First-principles data

Co$_2$LiO$_4$ (P2/m) by DFT (r2SCAN) => atomic volume 9.2 A^3/atom
La3Sc2Hf5N10 (C2/m), no spin by DFT (r2SCAN) => atomic volume 13.3 A^3/atom
InSb (R$\bar{3}$m) by r²SCAN+rVV10 => atomic volume 33.9 A^3/atom; vs experiment: InSb (F-43m): volume 34.12 Å³/atom (diffraction)
ordered Ga$_{0.5}$Al$_{0.5}$IrTe$_4$ (P2/m) by r²SCAN+rVV10 => atomic volume 25.4 A^3/atom
Ca7La16BeSn8O48 (P1) by hybrid DFT (HSE06) => atomic volume 14.2 A^3/atom
PbSc23Se24S24 (P1) by DFT (r2SCAN) => atomic volume 21.8 A^3/atom
MoTaNaO$_6$ (Cc) by hybrid DFT (HSE06) => atomic volume 14.3 A^3/atom
TiPtMg$_2$Cs$_2$Sb$_2$O$_{12}$ (P$\bar{1}$) by DFT (r2SCAN) => atomic volume 15.7 A^3/atom